Calculations on Sb [P6/mmm] with DFT-PBEsol yield a volume of 27.9 Å³/atom. In the lab, Sb (R-3m) shows a volume of 29.96 Å³/atom (4 K, diffraction). Calculations on Nb₄AsP₃ [C2] (+2.4% biaxial strain in the (001) plane) with PET-OMat-S (machine-learned potential) yield a volume of 17.2 Å³/atom. Calculations on Hf₂CaBaO₆ [P4/mmm] with DFT-PBEsol (remark: doubtful) yield a lattice constant c of 8.227 Å. Calculations on spinel Ga₂MgO₄ with DFT-PBEsol yield a lattice constant a of 8.365 Å, a density of 5.169 g/cm³, a mean distance to the nearest neighbour of 1.981 Å, a shortest distance from Mg to its first shell of neighbours of 1.972 Å and a longest distance from Mg to its first shell of neighbours of 1.972 Å. In the lab, it shows a = 8.279 Å (spinel) and a density of 5.298 g/cm³ (spinel, X-ray density). Calculations on Pt2Ru2GeSi3 [Pm] with DFT-PBE (remark: doubtful) yield a density of states within about 0.2 eV of the Fermi level of 0.113 states/eV per atom. Calculations on sulphotsumoite (Bi₃Te₂S) with PBE+D3(BJ) yield a volume of 31.3 Å³/atom. With DFT-PBEsol, we obtain for La2TiScO6 [P4/mmm] a density of states within about 0.2 eV of the Fermi level of 0.429 states/eV per atom. With DFT-r2SCAN, we obtain for TiO2 [P3121] (+1% uniaxial strain along [11-20]) a mean transverse strain of -0.373 %. Calculations on Nb₃CoS₆ [P6₃22] (-1.5% biaxial strain in the (0001) plane) with DFT-PBEsol yield a calculated band gap of 0.00 eV. When unstrained Nb3CoS6 (P6322) is measured, the band gap is 0 eV (metallic, no gap). Calculations on a free-standing 2D crystal of ZnCdI₄ with DFT-HSE06 yield an electron affinity of 3.72 eV. With DFT (LDA), we obtain for Al₅BN₆ [P3m1] a calculated band gap of 4.41 eV. Calculations on Sc3BBi [Pm-3m] with DFT-PBEsol (remark: without LO-TO splitting) yield a highest zone-center phonon of 517 cm-1. Calculations on CdHgBr4 [C2/m] (on the lattice of CdHgCl4) with DFT (LDA) yield a hole mass (harmonic mean over directions) of 0.634 m_e. Calculations on LaGdO₃ [P3m1] with SevenNet-0 (machine-learned potential) yield a shear modulus (Hill average) of 28.67 GPa, a Young's modulus (Hill average) of 79.51 GPa, an elastic constant C11 of 190.8 GPa, an elastic constant C12 of 124.9 GPa, an elastic constant C13 of 78.68 GPa and an elastic constant C33 of 140.7 GPa. With MACE-MPA-0 (machine-learned potential), we obtain for Nd₄PbSrO₈ [Amm2] a formation energy of -3.01 eV/atom. With DFT (LDA), we obtain for a free-standing 2D crystal of Sn₂PtS₆ an ionization potential of 6.46 eV. Calculations on Al3NP2 [P3m1] (+1.5% biaxial strain in the (0001) plane) with DFT-r2SCAN (remark: without LO-TO splitting) yield a highest zone-center phonon of 691 cm-1. With SevenNet-0 (machine-learned potential), we obtain for CoFeCr₂O₆ [R3] a volume of 10.3 Å³/atom. With PET-OMat-S+D3(BJ) (machine-learned potential), we obtain for In₃AlPSb₃ [R3m] a lowest optical phonon at the zone centre (negative if imaginary) of 38.47 cm⁻¹. With DFT-r2SCAN, we obtain for Ca3SnO [Pm-3m] (on the lattice of Sr3SnO) a shear modulus (Hill average) of 30.52 GPa, a Young's modulus (Hill average) of 63.72 GPa, an elastic constant C11 of 52.80 GPa, an elastic constant C12 of 8.54 GPa and an elastic constant C44 of 37.85 GPa. Calculations on P4Te3 [R-3m] with DFT-r2SCAN yield a calculated band gap of 0.00 eV. With DFT-PBEsol, we obtain for CrB-type YbSi [Cmcm] a volume of 21.0 Å³/atom. With GFN1-xTB (tight binding), we obtain for CuCl₂ [P4/mmm] a density of states within about 0.2 eV of the Fermi level of 0.483 states/eV per atom and a mean Fermi velocity of 3.661 10⁵ m/s. Calculations on In₄P₃Sb [Amm2] with PET-MAD-S 1.6+D3(BJ) (machine-learned potential) yield a lowest optical phonon at the zone centre (negative if imaginary) of 37.66 cm⁻¹.